[PBEsol] Ti (space group Im-3m), at 6 GPa: atomic volume = 15.8 A^3/atom [measured: Ti (Im-3m) at ambient pressure: volume = 17.68 Å³/atom (298 K, diffraction)]
[rev-vdW-DF2] PtGe (space group R-3m): atomic volume = 22.4 A^3/atom [measured: PtGe (Pnma): volume = 16.14 Å³/atom (diffraction)]
[PBE] CaMnFeP2 (space group No. 119), -1% biaxial strain in the (001) plane: atomic volume = 14.7 A^3/atom
[PET-OMat-S (machine-learned potential)] MgYGaSnN4 (space group Pm): atomic volume = 14.6 A^3/atom
[revPBE+D3(BJ)] TeSe (space group No. 216): atomic volume = 36.6 A^3/atom
[PET-OMat-S (machine-learned potential)] wurtzite indium(III) antimonide: atomic volume = 36.5 A^3/atom [measured: InSb (F-43m): volume = 33.98 Å³/atom (diffraction)]
[PBEsol] Th2Ag (space group No. 140): atomic volume = 26.8 A^3/atom [measured: volume = 28.06 Å³/atom (diffraction)]
[PBEsol] rock-salt indium(III) nitride, at 6 GPa: atomic volume = 12.1 A^3/atom [measured: InN (P63mc) at ambient pressure: volume = 15.39 Å³/atom (diffraction)]
[GFN1-xTB (tight binding)] ordered AlP0.25As0.75 (space group No. 38), -0.8% biaxial strain in the (001) plane: atomic volume = 21.4 A^3/atom
[LDA] paraelectric LN, +3% biaxial strain in the (0001) plane: atomic volume = 10.7 A^3/atom [measured: unstrained LiNbO3 (R-3c): volume = 10.29 Å³/atom (diffraction)]
[PBE] Hg3SSeTe (space group P3m1), +0.8% biaxial strain in the (0001) plane: atomic volume = 31.8 A^3/atom
[PET-OMat-S (machine-learned potential)] rock-salt vanadium monocarbide (space group No. 225): atomic volume = 9.0 A^3/atom [measured: volume = 9.14 Å³/atom (diffraction)]
[PBE] indium niobate (InNbO4) (space group No. 65): atomic volume = 12.7 A^3/atom [measured: InNbO4 (P2/c): volume = 11.96 Å³/atom (diffraction)]
[vdW-DF-cx] hafnium ditelluride (HfTe2) (space group No. 164): atomic volume = 29.8 A^3/atom
[PBE] rock-salt hafnium monocarbide (space group No. 225): atomic volume = 12.6 A^3/atom
[PBEsol] dihafnium nitride (Hf2N) (space group No. 136), +2.4% biaxial strain in the (001) plane: atomic volume = 15.6 A^3/atom